1. LaBiFe2O6 in P4/mmm, no. 123: DFT-PBEsol magnetic moment 0.6 μB per atom
2. MgCr2Se4 in Fd-3m, no. 227, at a pressure of 5 GPa: DFT-PBE magnetic moment 0.9 μB per atom
3. Ba2HfVO6 in P4/mmm, no. 123: rSCAN magnetic moment 0.1 μB per atom
4. α-Fe2O3 in R-3c, +4.5% biaxial strain in the (0001) plane, other dimensions held: DFT-PBE magnetic moment 0.0 μB per atom [experiment: unstrained Fe2O3 (α (hematite), R-3c): saturation moment per atom = 0.002 μB (in a saturating field, along perpendicular to [111], weak ferromagnetic moment of canted antiferromagnet)]
5. Cd3Cu4O7 in Imm2, no. 44: AM05+U magnetic moment 0.2 μB per atom
6. Fe4AsPCl2 in P4mm, no. 99: DFT (LDA) magnetic moment 1.1 μB per atom
7. CuV2O6 (copper(II) metavanadate) in P-1, no. 2, (010) in-plane biaxial strain of -1.5%: DFT-PBEsol magnetic moment 0.1 μB per atom
8. FePt3 in P4/mmm, no. 123, uniaxially strained by +1.6% along [001], zero transverse strain: DFT-PBEsol magnetic moment 0.0 μB per atom [experiment: unstrained Fe0.25Pt0.75 (alloy, Fm-3m): saturation moment per atom = 0.94 μB (4.2 K, magnetization)]
9. Co2AlO4 in Fd-3m: AM05 magnetic moment 1.0 μB per atom
10. ZrCrN2 in P4/mmm, no. 123, +2.25% biaxial strain in (001), no Poisson relaxation: DFT-PBE magnetic moment 0.8 μB per atom
11. MnCo2Ni in Pmm2, no. 25: DFT (LDA) magnetic moment 1.2 μB per atom
12. Fe2PtNi in Pmmm, no. 47, (010) in-plane biaxial strain of +0.8%: LAK magnetic moment 1.8 μB per atom
13. Sr2MnGe3 in Pnnm, no. 58: DFT-PBE magnetic moment 0.0 μB per atom
14. TiTaO4 in I-4m2, no. 119, uniaxially strained by +1.5% along [100]: DFT-PBE magnetic moment 0.1 μB per atom
15. Fe8Co7Ni in P4/mmm, no. 123, (001) in-plane biaxial strain of +1%: DFT-PBE magnetic moment 2.2 μB per atom
16. Nb2WVO8 in Cmm2, no. 35, -4.5% biaxial strain in (001), no Poisson relaxation: HSEsol magnetic moment 0.2 μB per atom
17. MnCoPd3Cu3 in P-4m2, no. 115: DFT-PBE magnetic moment 0.8 μB per atom
18. FePt (iron platinum) in R-3m, no. 166: DFT-PBEsol magnetic moment 1.6 μB per atom [experiment: FePt (P4/mmm): saturation moment per atom = 1.7 μB (magnetization)]
19. Na3SbFe2O6 in C2/m, no. 12: DFT (r2SCAN) magnetic moment 0.0 μB per atom
20. MnZnOTe in P3m1, +2% biaxial strain in the (0001) plane: DFT (r2SCAN) magnetic moment 1.3 μB per atom
21. SnPt2ReS8 in Cm, no. 8: rVV10 magnetic moment 0.1 μB per atom
22. BaSrFeBiSe6 in F-43m, no. 216, at a pressure of 1.5 GPa: DFT-PBEsol magnetic moment 0.3 μB per atom
23. NaV2O5 in Pmmn, no. 59, input structure: Pmmn, No. 59: DFT-PBEsol magnetic moment 0.1 μB per atom
24. MnTe2 (manganese ditelluride) in Pa-3, no. 205, (110) in-plane biaxial strain of +3%: rev-vdW-DF2 magnetic moment 1.1 μB per atom